lithium metagermanate in Cmc21 by r²SCAN => high-frequency dielectric constant ε∞ (r2SCAN) 2.86
Ca4V2O9 in P-3c1 by r²SCAN => formation enthalpy -2.98 eV/atom
CaHoV2O6 in P21 by HSE06, on the structure from r2SCAN+U, of the electrons alone, at long wavelengths => optical index n 2.338, optical anisotropy Δn 0.121
β-NaFeO2-type magnesium silicon nitride, temperature: 300 by r²SCAN => phonon thermal conductivity κph in the direction where it is highest, from the Boltzmann equation with r2SCAN at 300 K 60.86 W m⁻¹ K⁻¹, κL (avg., isotopically pure, 300 K, r2SCAN-BTE) 61.01 W m⁻¹ K⁻¹, four-phonon contribution to the total scattering rate of heat-carrying phonons at 300 K (BTE, r2SCAN) 2.1 %, r2SCAN BTE mean free path Λ50 at 50% thermal conductivity accumulation at 300 K 216.3 nm, lattice thermal conductivity κa at 300 K from r2SCAN BTE calculations 53.57 W m⁻¹ K⁻¹, κph(300 K) parallel to b from the Peierls–Boltzmann equation at the r²SCAN level 60.86 W m⁻¹ K⁻¹ [lab value: thermal conductivity 23 W/(m K) (polycrystal, 300 K)]
dinickel germanide in P63/mmc by r²SCAN => formation enthalpy -0.23 eV/atom [lab value: Ni2Ge (Pnma): formation enthalpy -26.3 kcal/mol, or -0.38 eV/atom (298 K)]
In4SnSb2Se in I-42m by r2SCAN+rVV10 => r2SCAN BTE mean free path Λ50 at 50% thermal conductivity accumulation at 300 K 151.9 nm, four-phonon contribution to the total scattering rate of heat-carrying phonons at 300 K (BTE, r2SCAN) 21.4 %
Ag2InGaSe4 in I-4 by r2SCAN+rVV10 => calculated band-gap energy 0.58 eV [lab value: AgGa0.5In0.5Se2 (alloy, I-42d): band gap 1.4 eV (optical transmission edge)]
SrInBi in Pnma by r2SCAN+rVV10, from the Fermi surface => mean plasma frequency 1.39 eV
Ti2TlC MAX phase by r²SCAN => V/N 15.3 Å3/atom
Bi3NbO8 in Pc by HSE => calculated band-gap energy 2.27 eV
ScV2Al4 in I4/mmm, (110) facet by GGA-PBEsol => surface energy 1.94 J m⁻²
Hg2ZnS3 in Cmc21 by ensemble Monte Carlo (on r2SCAN's valleys corrected by HSE06) => transient electron drift velocity averaged over the initial 50 nm at 100 kV/cm 3.32 10⁷ cm/s, electron drift velocity at 100 kV/cm 1.15 10⁷ cm/s
Cu6Zn3Sn3Se4S8 in Cm, temperature: 300, mass of: S, mass: 97.0 by Boltzmann equation in r2SCAN, with S's mass set to 97 => r2SCAN BTE 4ph share of heat-carrying phonon scattering at T = 300 K with mass substitution on one element 13.1 %, phonon mean free path at 50% cumulative lattice thermal conductivity at 300 K (BTE, r2SCAN, one element's mass changed) 138.7 nm, κL along a at 300 K (BTE, r2SCAN, one element's mass modified) 6.42 W m⁻¹ K⁻¹, phonon thermal conductivity along the b axis at T = 300 K from r²SCAN Boltzmann transport calculations with the mass of one atomic species modified 6.52 W m⁻¹ K⁻¹, κph ∥ c (300 K, phonon BTE, DFT-r2SCAN, modified mass for one element) 5.66 W m⁻¹ K⁻¹
Ga3AlP4 in P-43m by HSE => V/N 20.4 Å3/atom
ordered Cu2Te2.5S0.5 in Pmmn by phonons alone in r2SCAN, at 300 K => mean free path of conduction electrons at 300 K with the r2SCAN meta-GGA 2.4 nm
PbCu2CdTe3S in Cm, (100) facet by r2SCAN+rVV10 => surface energy 0.42 J m⁻²